Crystal & Symmetry & System & Method & Result & experiment \\
\hline
Sc4InSe6 & Cmcm & - & r²SCAN & theoretical density 4.94 g/cm^3; formation energy with respect to competing phases 114 meV per atom; E_coh per atom 4.74 eV/atom; electronic DOS g(EF) 0.28 per eV per atom & - \\
NiO6PtRh2 & R3 & - & r2SCAN+U & atomic volume 10.6 Å³/atom & - \\
ordered GaSe0.75S0.25 & P2/m & (001) surface plane & r2SCAN+rVV10 & surface formation energy 0.12 J/m2 & - \\
InNa2S4Sb & R-3m & - & r2SCANh & calculated smallest valence-to-conduction band separation at the same k-point 2.27 eV; theoretical density 3.91 g/cm^3; formation energy with respect to competing phases 45 meV per atom & - \\
Bi4Cl7Na3O4 & I4/mmm & wavelength: 248, thickness: 2000, diameter: 80, bias: 5, gap: HSE06, bands: semilocal & AMSET (on r2SCAN's bands) & electron mobility in the photodiode 12.9 cm²/(V s); hole mobility in the photodiode 0.9 cm²/(V s) & - \\
OSrTeZn & P3m1 & carriers: holes & PBEsol, with HSE06's band energies & relative contribution of acoustic modes to the resistivity of holes, to the nearest 5% 10 %; HSE06 valence-band density-of-states mass 0.48 m_e & - \\
IrO6Sr4 & R-3c & - & time-dependent r2SCAN & main peak position of the TDDFT energy-loss function 32.7 eV & - \\
Cd6Pt6Rb & Immm & - & r²SCAN & e-ph-limited resistivity at 300 K, minimised over current direction 14.49 μΩ·cm & - \\
SmTaO4 & C2/c & - & r²SCAN & atomic volume 12.9 Å³/atom & - \\
Be7ScTa & R-3m & (0001) surface plane & r²SCAN & surface formation energy 2.19 J/m2 & - \\
BNi4Pr & P6/mmm & - & r²SCAN & theoretical density 8.38 g/cm^3; formation energy with respect to competing phases -8 meV per atom; electronic DOS g(EF) 0.38 per eV per atom & - \\
chalcopyrite As2CdSi & - & - & HSE & calculated smallest valence-to-conduction band separation at the same k-point 1.43 eV; calculated Eg (with SOC) 1.38 eV & band gap 1.6 eV (chalcopyrite, 298 K), band gap 1.6 eV \\